DFT results

According to GGA-PBEsol, D022 Mn3Ga (space group I4/mmm) has a N(E) within ~0.2 eV of E_F of 0.869 states/eV per atom, a Fermi velocity averaged over the Fermi surface of 2.789 10⁵ m/s, a spin polarization near the Fermi level of -48.98 % and a max. atomic spin moment m_s of 2.496 μB. Measurements on it find an ordered moment of 2 μB (powder, for Mn, neutron diffraction).